Calculated properties

compound  space group  system  theory  result  expt.
TlIn5S7  P2_1/m  -  r²SCAN  V/N 23.7 Å^3/atom  volume = 23.05 Å³/atom (diffraction)
LiAlTeSe  Cc  (010) surface  HSE06, as a correction to r²SCAN+rVV10  ionization energy (HSE06) 6.29 eV; HSE06 electron affinity of the most stable surface 3.11 eV  -